Simulation summary

- WMoS2Te2 (space group P-6m2), +0.5% biaxial strain in the (10-10) plane: rev-vdW-DF2 lattice constant c 13.27 Å, density 7.726 g/cm³, mean distance to the nearest neighbour 2.581 Å, shortest distance from W to its first shell of neighbours 2.713 Å, longest distance from W to its first shell of neighbours 2.716 Å, strain normal to the (10-10) plane -0.282 %
- corundum-type Cr2O3, -2% biaxial strain in the (10-10) plane: DFT (r2SCAN) lattice constant c 13.39 Å, density 5.324 g/cm³, mean distance to the nearest neighbour 1.945 Å, shortest distance from O to its first shell of neighbours 1.942 Å, longest distance from O to its first shell of neighbours 2.014 Å, strain normal to the (10-10) plane 1.966 %; vs experiment: unstrained Cr2O3 (corundum, R-3c): a = 4.96, c = 13.59 Å; unstrained Cr2O3 (hexagonal, R-3c): density 5.22 g/cm³ (298 K)
- Sr2ZrSnO6 (space group I4/m, No. 87), -1% biaxial strain in the (110) plane: DFT (PBEsol) lattice constant c 8.161 Å, density 6.027 g/cm³, mean distance to the nearest neighbour 2.152 Å, shortest distance from Sr to its first shell of neighbours 2.581 Å, longest distance from Sr to its first shell of neighbours 2.850 Å, strain normal to the (110) plane 0.609 %
- calcite-type ZnCO3, -3% biaxial strain in the (10-10) plane: DFT (PBE) lattice constant c 14.83 Å, density 4.409 g/cm³, mean distance to the nearest neighbour 1.448 Å, shortest distance from Zn to its first shell of neighbours 2.070 Å, longest distance from Zn to its first shell of neighbours 2.165 Å; vs experiment: unstrained ZnCO3 (rhombohedral, R-3c): density 4.398 g/cm³; unstrained ZnCO3 (smithsonite, R-3c): a = 4.653, c = 15.026 Å
- Pb2FeNbO6 (space group P4/mmm, No. 123), +1% biaxial strain in the (100) plane: DFT (PBE) lattice constant c 8.285 Å, density 8.281 g/cm³, mean distance to the nearest neighbour 2.132 Å, shortest distance from Pb to its first shell of neighbours 2.683 Å, longest distance from Pb to its first shell of neighbours 3.081 Å, strain normal to the (100) plane -0.667 %; vs experiment: unstrained PbNb0.5Fe0.5O3 (alloy, rhombohedral perovskite, R3m): density 8.47 g/cm³ (ceramic, 298 K, X-ray density, X-ray diffraction)
- MoWN2 (space group P-6m2, No. 187), +2.4% biaxial strain in the (10-10) plane: DFT (PBEsol) lattice constant c 11.69 Å, density 12.34 g/cm³, mean distance to the nearest neighbour 2.162 Å, shortest distance from W to its first shell of neighbours 2.142 Å, longest distance from W to its first shell of neighbours 2.221 Å, strain normal to the (10-10) plane -1.498 %
- Ge3Si3N8 (space group P3, No. 143), +2% biaxial strain in the (11-20) plane: DFT (PBEsol) lattice constant c 5.939 Å, density 4.138 g/cm³, mean distance to the nearest neighbour 1.780 Å, shortest distance from Si to its first shell of neighbours 1.743 Å, longest distance from Si to its first shell of neighbours 1.781 Å, strain normal to the (11-20) plane -1.448 %
- Ag3BO3 (space group R-3c, No. 167): DFT (PBE) (remark: doubtful) lattice constant c 14.57 Å; vs experiment: a = 9.878, c = 13.512 Å (diffraction)
- CuAu-ordered InGaSb2 (space group P-4m2, No. 115), +1.2% uniaxial strain along [100]: DFT (PBEsol) lattice constant c 6.289 Å, density 5.602 g/cm³, mean distance to the nearest neighbour 2.710 Å, shortest distance from Sb to its first shell of neighbours 2.677 Å, longest distance from Sb to its first shell of neighbours 2.807 Å, mean transverse strain -0.330 %
- Ta5W2C7 (space group R-3m), +1% uniaxial strain along [1-100]: DFT (r2SCAN) lattice constant c 53.58 Å, density 14.70 g/cm³, mean distance to the nearest neighbour 2.205 Å, shortest distance from C to its first shell of neighbours 2.162 Å, longest distance from C to its first shell of neighbours 2.254 Å, mean transverse strain -0.275 %
- SrMgS2 (space group R-3m, No. 166), +1% uniaxial strain along [11-20]: DFT (PBE) lattice constant c 19.51 Å, density 3.231 g/cm³, mean distance to the nearest neighbour 2.752 Å, shortest distance from Mg to its first shell of neighbours 2.685 Å, longest distance from Mg to its first shell of neighbours 2.719 Å, mean transverse strain -0.274 %
- CdCl2 (space group R-3m, No. 166), -2% uniaxial strain along [11-20]: PBE+D3(BJ) lattice constant c 17.58 Å, density 4.085 g/cm³, mean distance to the nearest neighbour 2.641 Å, shortest distance from Cl to its first shell of neighbours 2.641 Å, longest distance from Cl to its first shell of neighbours 2.668 Å, mean transverse strain 0.667 %; vs experiment: unstrained CdCl2 (R-3m): density 4.05 g/cm³ (298 K); unstrained CdCl2 (hexagonal, R-3m): a = 3.854, c = 17.46 Å
- MnBi2Te4 (space group R-3m, No. 166), +3% uniaxial strain along [11-20]: PBE+D3(BJ) (remark: not the ground state) lattice constant c 39.93 Å, density 7.566 g/cm³, mean distance to the nearest neighbour 2.960 Å, shortest distance from Mn to its first shell of neighbours 2.865 Å, longest distance from Mn to its first shell of neighbours 2.921 Å, mean transverse strain -0.986 %; vs experiment: unstrained MnBi2Te4 (R-3m): a = 4.328, c = 40.912 Å (single crystal, single-crystal X-ray diffraction)
- PbGe2SnTe5 (space group P3m1, No. 156), at 1 GPa: rev-vdW-DF2 (remark: doubtful) lattice constant c 17.00 Å
- PtS (space group P4_2/mmc, No. 131), -3% biaxial strain in the (100) plane: DFT (PBEsol) lattice constant c 5.886 Å, density 10.63 g/cm³, mean distance to the nearest neighbour 2.270 Å, shortest distance from Pt to its first shell of neighbours 2.263 Å, longest distance from Pt to its first shell of neighbours 2.292 Å, strain normal to the (100) plane 2.995 %; vs experiment: unstrained PtS (P42/mmc): a = 3.47, c = 6.11 Å (X-ray powder diffraction); unstrained PtS (cooperite, tetragonal, P42/mmc): density 10.04 g/cm³
- Ba2BiTaO6 (space group R-3, No. 148), +1.5% biaxial strain in the (10-10) plane: DFT (PBEsol) lattice constant c 14.87 Å, density 7.992 g/cm³, mean distance to the nearest neighbour 2.176 Å, shortest distance from Ta to its first shell of neighbours 1.996 Å, longest distance from Ta to its first shell of neighbours 2.005 Å, strain normal to the (10-10) plane -2.127 %
- InGa4P3As2 (space group R3m), -1% biaxial strain in the (10-10) plane: DFT (PBEsol) lattice constant c 48.21 Å, density 4.840 g/cm³, mean distance to the nearest neighbour 2.375 Å, shortest distance from P to its first shell of neighbours 2.328 Å, longest distance from P to its first shell of neighbours 2.477 Å, strain normal to the (10-10) plane 0.647 %
- LuOs3B2 (space group P6/mmm, No. 191), -0.8% biaxial strain in the (10-10) plane: DFT (r2SCAN) lattice constant c 2.987 Å, density 16.35 g/cm³, mean distance to the nearest neighbour 2.312 Å, shortest distance from B to its first shell of neighbours 2.178 Å, longest distance from B to its first shell of neighbours 2.178 Å, strain normal to the (10-10) plane 0.765 %; vs experiment: unstrained LuOs3B2 (P6/mmm): a = 5.461, c = 3.07 Å (polycrystal, powder XRD)
- LiBiCr4O8 (space group I-4m2, No. 119), +3.6% uniaxial strain along [100]: DFT (PBEsol) lattice constant c 8.167 Å, density 5.893 g/cm³, mean distance to the nearest neighbour 1.999 Å, shortest distance from Bi to its first shell of neighbours 2.161 Å, longest distance from Bi to its first shell of neighbours 2.183 Å, mean transverse strain -1.581 %
- Mo3Ru6Ni (space group P3m1, No. 156), +0.5% uniaxial strain along [1-100]: DFT (PBEsol) lattice constant c 21.51 Å, density 11.51 g/cm³, mean distance to the nearest neighbour 2.615 Å, shortest distance from Ru to its first shell of neighbours 2.535 Å, longest distance from Ru to its first shell of neighbours 2.729 Å, mean transverse strain -0.170 %
- alpha-MnSO4, no spin: DFT (r2SCAN) lattice constant c 5.602 Å, density 4.196 g/cm³, mean distance to the nearest neighbour 1.564 Å; vs experiment: MnSO4 (Cmcm): a = 5.267, b = 8.046, c = 6.848 Å (diffraction, on the paper's own axes); MnSO4 (α, Cmcm): density 3.46 g/cm³ (X-ray density, from lattice constants)
- SnGeS4 (space group I-4), +2.4% uniaxial strain along [100]: DFT (PBEsol) lattice constant c 9.206 Å, density 3.426 g/cm³, mean distance to the nearest neighbour 2.255 Å, shortest distance from S to its first shell of neighbours 2.222 Å, longest distance from S to its first shell of neighbours 2.420 Å, mean transverse strain -0.422 %
- Al2AsSb (space group P3m1, No. 156): DFT (PBEsol) (remark: doubtful) lattice constant c 20.67 Å
- Ba2Zr6BCl17 (space group I4/m, No. 87), -1.2% biaxial strain in the (110) plane: DFT (PBEsol) lattice constant c 9.728 Å, density 3.761 g/cm³, mean distance to the nearest neighbour 2.521 Å, shortest distance from Zr to its first shell of neighbours 2.280 Å, longest distance from Zr to its first shell of neighbours 2.645 Å, strain normal to the (110) plane 0.624 %; vs experiment: unstrained Ba2Zr6BCl17 (I4/m): a = 11.473, c = 9.881 Å (diffraction)
- Ta2S5 (space group C2/m, No. 12), at 2 GPa: DFT (PBEsol) (remark: doubtful) lattice constant c 4.830 Å, longest distance from Ta to its first shell of neighbours 2.630 Å
- WVS4 (space group P-6m2, No. 187), +3% biaxial strain in the (10-10) plane: PBE+D3(BJ) lattice constant c 12.21 Å, density 5.635 g/cm³, mean distance to the nearest neighbour 2.369 Å, shortest distance from V to its first shell of neighbours 2.341 Å, longest distance from V to its first shell of neighbours 2.365 Å, strain normal to the (10-10) plane -0.828 %
- InGaAsSb (space group R3m, No. 160), +1% biaxial strain in the (10-10) plane: DFT (PBEsol) lattice constant c 21.55 Å, density 5.479 g/cm³, mean distance to the nearest neighbour 2.613 Å, shortest distance from Ga to its first shell of neighbours 2.574 Å, longest distance from Ga to its first shell of neighbours 2.662 Å, strain normal to the (10-10) plane -0.867 %
- Cs2CdPbBr6 (space group P4/mmm, No. 123), +3% biaxial strain in the (100) plane: DFT (r2SCAN) lattice constant c 11.68 Å, density 4.417 g/cm³, mean distance to the nearest neighbour 3.063 Å, shortest distance from Cd to its first shell of neighbours 2.731 Å, longest distance from Cd to its first shell of neighbours 2.987 Å, strain normal to the (100) plane -1.111 %
- SnGeSeTe (space group R3m, No. 160), +1% biaxial strain in the (11-20) plane: DFT (PBE) lattice constant c 21.92 Å, density 5.779 g/cm³, mean distance to the nearest neighbour 2.864 Å, shortest distance from Se to its first shell of neighbours 2.861 Å, longest distance from Se to its first shell of neighbours 3.173 Å, strain normal to the (11-20) plane -0.493 %
- Pb2ZrTiO6 (space group R3m, No. 160): DFT (PBEsol) (remark: doubtful) lattice constant c 14.17 Å, mean distance from the Zr site to its 6 nearest neighbours 2.099 Å
- Fe4CoPt5 (space group P4/mmm, No. 123), -0.75% uniaxial strain along [100]: DFT (PBEsol) lattice constant c 18.69 Å, density 15.72 g/cm³, mean distance to the nearest neighbour 2.648 Å, shortest distance from Pt to its first shell of neighbours 2.631 Å, longest distance from Pt to its first shell of neighbours 2.676 Å, mean transverse strain 0.187 %
- Sr2TiMoO6 (space group I4/m, No. 87), -1.5% uniaxial strain along [100]: DFT (PBE) lattice constant c 7.973 Å, density 5.538 g/cm³, mean distance to the nearest neighbour 2.133 Å, shortest distance from Sr to its first shell of neighbours 2.740 Å, longest distance from Sr to its first shell of neighbours 2.875 Å, mean transverse strain 0.410 %